{"formula": "zinc telluride", "sg": "P6_422", "case": "[0001] axis strained uniaxially by +1.5%", "xc": "Stillinger-Weber (force field)", "remark": "doubtful: it relaxed to a cell whose proportions differ from the given one's by over 8%", "volume [Å³/atom]": 26.6, "lab value": "unstrained ZnTe (F-43m): volume 28.22 Å³/atom (diffraction)"}
{"formula": "Zn8Cd", "sg": "I4/mmm", "xc": "MACE-MPA-0 (machine-learned potential)", "volume [Å³/atom]": 15.9}